1. CuSn4 [#68], +3% biaxial strain in the (010) plane: GGA-PBEsol unit-cell edge length a 6.478 Å, c-axis lattice parameter 6.468 Å
2. TaNb3N4 [C2/m]: GGA-PBEsol unit-cell edge length a 10.27 Å, cell parameter along the b axis 3.085 Å, c-axis lattice parameter 5.395 Å, density 10.16 g cm⁻³, mean distance to the closest neighbouring atom 2.149 Å, conventional unit-cell parameter β 99.69 deg
3. TaTiRe2 [#10]: GGA-PBE unit-cell edge length a 2.783 Å, cell parameter along the b axis 4.379 Å, c-axis lattice parameter 5.247 Å, density 15.79 g cm⁻³, mean distance to the closest neighbouring atom 2.690 Å, conventional unit-cell parameter β 98.74 deg
4. In2Ga3AlP6 [#8], at 6 GPa: r²SCAN unit-cell edge length a 19.17 Å, cell parameter along the b axis 3.550 Å, c-axis lattice parameter 6.872 Å, density 4.752 g cm⁻³, mean distance to the closest neighbouring atom 2.368 Å, min. Al–1NN distance 2.353 Å
5. Nb3Sb [Pm-3n], -2% biaxial strain in the (111) plane: r²SCAN unit-cell edge length a 5.246 Å, density 9.224 g cm⁻³, mean distance to the closest neighbouring atom 2.696 Å, min. Nb–1NN distance 2.623 Å, largest Nb–ligand distance in the first coordination shell 3.295 Å, strain component in the direction normal to (111) 1.950 % [measured: unstrained Nb3Sb (A15, Pm-3n): a = 5.262 Å; unstrained Nb3Sb (β-W, Pm-3n): density 8.83 g/cm³]
6. Ga4AlAs5 [Imm2], -0.75% uniaxial strain along [100]: GGA-PBEsol unit-cell edge length a 3.998 Å, cell parameter along the b axis 20.12 Å, c-axis lattice parameter 5.701 Å, density 4.928 g cm⁻³, mean distance to the closest neighbouring atom 2.458 Å, min. Ga–1NN distance 2.459 Å
7. B2 RuAl [Pm-3m], at 6 GPa: r²SCAN unit-cell edge length a 2.958 Å, density 8.219 g cm⁻³, mean distance to the closest neighbouring atom 2.561 Å, min. Al–1NN distance 2.561 Å, largest Al–ligand distance in the first coordination shell 2.561 Å, relative volume change -2.519 % [measured: RuAl (Pm-3m) at ambient pressure: a = 2.992 Å (diffraction); RuAl (CsCl type (B2), Pm-3m) at ambient pressure: density 7.87 g/cm³ (theoretical density)]
8. Ni3MnGeO7 [#173]: PBE+U unit-cell edge length a 7.789 Å, c-axis lattice parameter 4.892 Å
9. ZrS2 [#164], -0.5% biaxial strain in the (0001) plane: PBE+D3(BJ) unit-cell edge length a 3.615 Å, c-axis lattice parameter 5.728 Å, density 3.978 g cm⁻³, mean distance to the closest neighbouring atom 2.553 Å, min. Zr–1NN distance 2.553 Å, largest Zr–ligand distance in the first coordination shell 2.553 Å [measured: unstrained ZrS2 (C6 (CdI2 type), P-3m1): density 3.87 g/cm³ (298 K); unstrained ZrS2 (hexagonal, P-3m1): a = 3.662 Å]
10. Zn3Sn5O8 [#99]: PBE+D3(BJ) unit-cell edge length a 3.894 Å, c-axis lattice parameter 17.90 Å, density 5.616 g cm⁻³, mean distance to the closest neighbouring atom 2.145 Å
11. LiCuH2 [#123]: GGA-PBE unit-cell edge length a 2.706 Å, c-axis lattice parameter 3.987 Å, density 4.124 g cm⁻³, mean distance to the closest neighbouring atom 1.913 Å, shortest Cu nearest-neighbor distance 1.913 Å
12. Hf2ZrTiO8 [#8], +1.5% uniaxial strain along [001]: GGA-PBEsol unit-cell edge length a 10.97 Å, cell parameter along the b axis 3.933 Å, c-axis lattice parameter 7.965 Å, density 6.472 g cm⁻³, mean distance to the closest neighbouring atom 2.006 Å, min. Ti–1NN distance 1.941 Å
13. TaCuS2 [#186], +3% biaxial strain in the (0001) plane: GGA-PBE unit-cell edge length a 3.477 Å, c-axis lattice parameter 13.08 Å, density 7.481 g cm⁻³, mean distance to the closest neighbouring atom 2.324 Å, min. S–1NN distance 2.212 Å, largest S–ligand distance in the first coordination shell 2.552 Å
14. Pt3Ni5Si4 [P3m1]: GGA-PBEsol unit-cell edge length a 3.905 Å, c-axis lattice parameter 11.16 Å, density 11.17 g cm⁻³, mean distance to the closest neighbouring atom 2.350 Å
15. Ti5Ge3 [#193]: GGA-PBEsol unit-cell edge length a 7.502 Å, c-axis lattice parameter 5.147 Å, density 6.052 g cm⁻³, mean distance to the closest neighbouring atom 2.569 Å, min. Ge–1NN distance 2.567 Å, largest Ge–ligand distance in the first coordination shell 3.057 Å [measured: a = 7.563, c = 5.228 Å (D8_8)]
16. InGaSSe, sheet: GGA-PBE unit-cell edge length a 3.846 Å, mean distance to the closest neighbouring atom 2.530 Å, geometric thickness (center to center of the outermost atoms) 5.046 Å
17. In4Al4As7Sb [#6], -0.5% biaxial strain in the (001) plane: GGA-PBE unit-cell edge length a 8.462 Å, cell parameter along the b axis 4.236 Å, c-axis lattice parameter 12.06 Å, density 4.660 g cm⁻³, mean distance to the closest neighbouring atom 2.543 Å, min. In–1NN distance 2.640 Å
18. Sb2CO5 [#44]: PBE+D3(BJ) unit-cell edge length a 3.430 Å, cell parameter along the b axis 4.514 Å, c-axis lattice parameter 13.47 Å, density 5.342 g cm⁻³, mean distance to the closest neighbouring atom 1.728 Å, min. C–1NN distance 1.282 Å
19. V3FeCo2C [#227]: GGA-PBE unit-cell edge length a 10.73 Å
20. Sr2ZrNbO6 [#123], started as P4/mmm: r²SCAN unit-cell edge length a 4.093 Å, c-axis lattice parameter 8.200 Å, density 5.503 g cm⁻³, mean distance to the closest neighbouring atom 2.202 Å, shortest Nb nearest-neighbor distance 2.007 Å
21. ScInN2 [#166], at 6 GPa: GGA-PBEsol unit-cell edge length a 3.219 Å, c-axis lattice parameter 15.39 Å, density 6.775 g cm⁻³, mean distance to the closest neighbouring atom 2.239 Å, min. N–1NN distance 2.220 Å, largest N–ligand distance in the first coordination shell 2.297 Å
22. Hf3Zr4Sn [#25], +3% uniaxial strain along [001]: GGA-PBE unit-cell edge length a 3.196 Å, cell parameter along the b axis 10.13 Å, c-axis lattice parameter 5.703 Å, density 9.165 g cm⁻³, mean distance to the closest neighbouring atom 3.129 Å, min. Hf–1NN distance 3.119 Å
23. TaNiSi [#62]: GGA-PBE unit-cell edge length a 6.212 Å, cell parameter along the b axis 3.692 Å, c-axis lattice parameter 7.068 Å
24. Ti2SiGe [Pmma], +3% biaxial strain in the (100) plane: GGA-PBEsol unit-cell edge length a 6.279 Å, cell parameter along the b axis 3.596 Å, c-axis lattice parameter 6.185 Å, density 4.672 g cm⁻³, mean distance to the closest neighbouring atom 2.595 Å, min. Ge–1NN distance 2.596 Å